Computed values

HSE06@PBE predicts that t-ZrO<sub>2</sub> (+1% biaxial strain in the (001) plane) has a calculated energy gap of 5.85 eV. When unstrained ZrO2 (tetragonal, P42/nmc) is measured, the band gap is 5.8 eV.
GW (G0W0 from PBE) predicts that zinc-blende BAs has a calculated energy gap of 1.85 eV. When it is measured, the band gap is 1.82 eV (cubic (zinc blende), single crystal, 300 K, UV-visible absorption).
AM05 predicts that CaCsBr<sub>2</sub>I (Pmma) has a calculated energy gap of 3.94 eV.
HSE06@PBE predicts that ZnSe has a calculated energy gap of 2.36 eV. When it is measured, the band gap is 2.67 eV (300 K, direct).
PBE0@PBE predicts that rock-salt LiCl has a calculated energy gap of 8.66 eV. Experiment gives LiCl (Fm-3m) a band gap of 9.4 eV.
r2SCAN+D3(BJ) gives Sn<sub>2</sub>HgCaLi<sub>4</sub> (R-3m) a calculated energy gap of 0.00 eV.
PBE gives InAg<sub>2</sub>La (Fm-3m) (+0.75% biaxial strain in the (110) plane) a calculated energy gap of 0.00 eV.
WC gives CrWSi<sub>4</sub> (Cmmm) (+1.6% biaxial strain in the (001) plane) a calculated energy gap of 0.00 eV.
SCAN predicts that B<sub>2</sub>AlP<sub>3</sub> (P3m1) (remark: doubtful: so small a gap may close between the k-points) has a calculated energy gap of 0.02 eV.
LDA gives BaCl<sub>2</sub> (Pnma) (-1.2% biaxial strain in the (001) plane) a calculated energy gap of 4.66 eV.
PBEsol gives CoNiF4 (P21/c) (-0.75% uniaxial strain along [010]) a calculated energy gap of 0.36 eV.
r²SCAN predicts that Sn<sub>3</sub>CuAu<sub>2</sub> (P6<sub>3</sub>/mmc) (-2.25% biaxial strain in the (0001) plane) has a calculated energy gap of 0.00 eV.
PBEsol predicts that Mg2CdO3 (Immm) (-3% biaxial strain in the (001) plane) has a calculated energy gap of 1.81 eV.
HSE06@PBE predicts that AlNO<sub>4</sub> (P3<sub>1</sub>21) has a calculated energy gap of 7.47 eV.
LDA predicts that SnSiO<sub>4</sub> (Cmmm) (+6.75% shear strain between [001] and [010]) has a calculated energy gap of 2.36 eV.
LAK gives SnCs<sub>2</sub>GeI<sub>6</sub> (P4/m) (-3% uniaxial strain along [001], other dimensions held) a calculated energy gap of 0.48 eV. As measured, SnCs2GeI6 (alloy, R3m) has a band gap of 1.5 eV (film, optical absorption).